First-principles data

monoclinic As$_2$SSe$_2$ (C2/m, No. 12) / HSE06+D3(BJ) / optical reflectivity at a wavelength of 589 nm: 44.03 % / index of refraction at 589 nm: 4.613 / imaginary refractive index (589 nm): 1.208 / index of refraction at 193 nm: 1.296 / imaginary refractive index (193 nm): 2.104 [lab value: As2SSe2 (amorphous): refractive index = 2.7 (at 1550 nm)]
Al$_2$MgO$_4$ spinel (Fd-3m, No. 227), +1.5% strain applied along the [111] axis / DSH / optical reflectivity at a wavelength of 589 nm: 5.110 % / index of refraction at 589 nm: 1.584 / imaginary refractive index (589 nm): 0.000 / index of refraction at 193 nm: 1.676 / imaginary refractive index (193 nm): 0.000 [lab value: unstrained Al2MgO4 (Fd-3m): refractive index = 1.718 (powder, at 589 nm, grain immersion)]
CuAu-ordered InCuS$_2$ / PBEsol / optical reflectivity at a wavelength of 589 nm: 26.39 % / index of refraction at 589 nm: 2.841 / imaginary refractive index (589 nm): 0.827 / index of refraction at 193 nm: 1.812 / imaginary refractive index (193 nm): 1.776 [lab value: InCuS2 (chalcopyrite, I-42d): refractive index = 2.6]
Pb2AlTaO6 (P4/mmm) / G0W0+BSE / optical reflectivity at a wavelength of 589 nm: 18.59 % / index of refraction at 589 nm: 2.516
tetragonal SnPb$_2$O$_4$ (I4/mmm, No. 139), under an applied pressure of 3 GPa / HSE06 / optical reflectivity at a wavelength of 589 nm: 17.13 % / index of refraction at 589 nm: 2.412 / imaginary refractive index (589 nm): 0.000 / index of refraction at 193 nm: 2.540 / imaginary refractive index (193 nm): 1.521 [lab value: SnPb2O4 (lead-tin yellow type I, P42/mbc) at ambient pressure: refractive index = 2.29 (at 589 nm)]
orthorhombic Pd$_3$Ti (Pmmn, No. 59) / r2SCAN / optical reflectivity at a wavelength of 589 nm: 57.38 % / index of refraction at 589 nm: 4.384 / index of refraction at 193 nm: 0.884 / imaginary refractive index (193 nm): 2.107
trigonal Al$_2$NbZr$_3$N$_2$ (P3m1, No. 156) / r2SCAN / optical reflectivity at a wavelength of 589 nm: 48.42 % / index of refraction at 589 nm: 3.576 / imaginary refractive index (589 nm): 2.606 / index of refraction at 193 nm: 1.905 / imaginary refractive index (193 nm): 2.068
hexagonal Al$_2$PtIrMg$_4$ (P-6m2, No. 187) / PBEsol / optical reflectivity at a wavelength of 589 nm: 54.30 % / index of refraction at 589 nm: 3.095 / imaginary refractive index (589 nm): 3.213 / imaginary refractive index (193 nm): 1.745
SrPbHf2O6 (Imm2), +1.5% biaxial strain in the (100) plane, other dimensions held / HSE06+BSE / optical reflectivity at a wavelength of 589 nm: 16.67 % / index of refraction at 589 nm: 2.380
tetragonal Al$_5$CuAg$_4$ (P4/mmm, No. 123), in the unit cell of Rh$_4$CuAl$_5$ / r2SCAN / optical reflectivity at a wavelength of 589 nm: 67.74 % / index of refraction at 589 nm: 3.236 / imaginary refractive index (589 nm): 4.710
Hf6CoGa2 (P-62m) / r2SCAN / optical reflectivity at a wavelength of 589 nm: 47.09 % / index of refraction at 589 nm: 3.271 / index of refraction at 193 nm: 1.711
gahnite (Al$_2$ZnO$_4$) / HSE06+BSE / optical reflectivity at a wavelength of 589 nm: 8.252 % / index of refraction at 589 nm: 1.806 [lab value: refractive index = 1.79 (spinel, at 589 nm, mineral gahnite)]
trigonal Zr$_4$S$_2$Se$_5$Te (P3m1, No. 156) / optPBE-vdW / optical reflectivity at a wavelength of 589 nm: 44.99 % / index of refraction at 589 nm: 2.949 / imaginary refractive index (589 nm): 2.419 / index of refraction at 193 nm: 1.423 / imaginary refractive index (193 nm): 1.798
tetragonal CuThPO (P4/nmm, No. 129), biaxially strained by -2% in the (110) plane / r2SCAN / optical reflectivity at a wavelength of 589 nm: 41.36 % / index of refraction at 589 nm: 4.300 / imaginary refractive index (589 nm): 1.115 / index of refraction at 193 nm: 2.506 / imaginary refractive index (193 nm): 1.691
orthorhombic ordered Ge$_{1.5}$Si$_{1.5}$C$_2$ (Imm2, No. 44), +1.5% shear deformation between [010] and [100] / r2SCAN / optical reflectivity at a wavelength of 589 nm: 18.73 % / index of refraction at 589 nm: 2.463 / imaginary refractive index (589 nm): 0.362 / index of refraction at 193 nm: 2.900 / imaginary refractive index (193 nm): 2.648
Mg2Y3 (P4/mmm), at 4.5 GPa / r2SCAN / optical reflectivity at a wavelength of 589 nm: 52.34 % / index of refraction at 589 nm: 2.947 / imaginary refractive index (589 nm): 3.025 / imaginary refractive index (193 nm): 1.585
CoAg4Cu5 (P3m1) / PBEsol / optical reflectivity at a wavelength of 589 nm: 72.04 % / index of refraction at 589 nm: 1.310 / imaginary refractive index (589 nm): 3.660 / index of refraction at 193 nm: 0.908 / imaginary refractive index (193 nm): 1.502
rhombohedral ZnSnGe$_2$O$_6$ (R3, No. 146) / N12-SX / optical reflectivity at a wavelength of 589 nm: 10.24 % / index of refraction at 589 nm: 1.941 / imaginary refractive index (589 nm): 0.000 / index of refraction at 193 nm: 1.986 / imaginary refractive index (193 nm): 0.570
monoclinic Sn$_2$Hg$_2$S$_3$Te (Cm, No. 8) / PBEsol / optical reflectivity at a wavelength of 589 nm: 47.38 % / index of refraction at 589 nm: 3.726 / imaginary refractive index (589 nm): 2.447 / index of refraction at 193 nm: 1.174 / imaginary refractive index (193 nm): 1.769
tetragonal InNiZr$_4$ (P4/mcc, No. 124), under an applied pressure of 6 GPa / r2SCAN / optical reflectivity at a wavelength of 589 nm: 56.46 % / imaginary refractive index (589 nm): 3.276 / index of refraction at 193 nm: 1.625 / imaginary refractive index (193 nm): 1.920
tetragonal InRh$_6$Ir (P4/mmm, No. 123), -1.5% strain applied along the [001] axis / PBEsol / optical reflectivity at a wavelength of 589 nm: 77.01 % / index of refraction at 589 nm: 2.411 / imaginary refractive index (589 nm): 5.506 / index of refraction at 193 nm: 1.002 / imaginary refractive index (193 nm): 1.883
Zr2S3 (C2/m), -0.75% uniaxial strain along [100] / PBEsol / optical reflectivity at a wavelength of 589 nm: 30.17 % / index of refraction at 589 nm: 1.856 / imaginary refractive index (589 nm): 1.573 / index of refraction at 193 nm: 2.228 / imaginary refractive index (193 nm): 2.041
tetragonal Al$_4$Hf$_2$Zr (I4/mmm, No. 139), in the unit cell of ZrTa$_2$Al$_4$ / r2SCAN / optical reflectivity at a wavelength of 589 nm: 51.86 % / index of refraction at 589 nm: 3.363 / imaginary refractive index (589 nm): 2.984 / index of refraction at 193 nm: 1.873 / imaginary refractive index (193 nm): 2.436
tetragonal HgPb$_3$Te$_4$ (P4/mmm, No. 123), under an applied pressure of 2 GPa / rMS-RPBEl / optical reflectivity at a wavelength of 589 nm: 65.50 % / index of refraction at 193 nm: 1.467 / imaginary refractive index (193 nm): 1.612
MoPt2Co (Cmcm) / r2SCAN (remark: doubtful) / optical reflectivity at a wavelength of 589 nm: 62.79 % / index of refraction at 589 nm: 4.645 / imaginary refractive index (589 nm): 4.250 / index of refraction at 193 nm: 1.256 / imaginary refractive index (193 nm): 2.306
tetragonal Ag$_4$Mg$_2$Ba (I4/mmm, No. 139) / WC / optical reflectivity at a wavelength of 589 nm: 70.26 % / index of refraction at 589 nm: 1.386 / imaginary refractive index (589 nm): 3.599 / index of refraction at 193 nm: 0.872 / imaginary refractive index (193 nm): 1.323
tetragonal Ti$_2$Co$_4$GeAl (P4/mmm, No. 123) / r2SCAN / optical reflectivity at a wavelength of 589 nm: 52.49 % / index of refraction at 589 nm: 5.249 / imaginary refractive index (589 nm): 2.267 / index of refraction at 193 nm: 1.605 / imaginary refractive index (193 nm): 2.111
monoclinic WAs$_2$ (C2/m, No. 12), biaxially strained by -1.2% in the (100) plane / PBEsol / optical reflectivity at a wavelength of 589 nm: 47.45 % / index of refraction at 589 nm: 4.133 / imaginary refractive index (589 nm): 2.260 / index of refraction at 193 nm: 1.901 / imaginary refractive index (193 nm): 3.041
Sn3InN (Pm-3m) / PBEsol / optical reflectivity at a wavelength of 589 nm: 79.66 % / index of refraction at 589 nm: 2.308 / imaginary refractive index (589 nm): 5.869 / index of refraction at 193 nm: 0.563 / imaginary refractive index (193 nm): 2.064
monoclinic Cu$_2$AgS$_2$O$_{10}$ (C2/m, No. 12) / r2SCAN (remark: doubtful: two programs disagree under PBEsol) / optical reflectivity at a wavelength of 589 nm: 12.34 %
In3PAsSb (Pm), -2.4% uniaxial strain along [100] / PBEsol / optical reflectivity at a wavelength of 589 nm: 40.57 % / index of refraction at 589 nm: 3.915 / index of refraction at 193 nm: 0.884 / imaginary refractive index (193 nm): 2.244
CaZnCdSeO6 (R3) / r2SCAN / optical reflectivity at a wavelength of 589 nm: 12.61 % / index of refraction at 589 nm: 2.102 / imaginary refractive index (589 nm): 0.000 / index of refraction at 193 nm: 2.171 / imaginary refractive index (193 nm): 0.499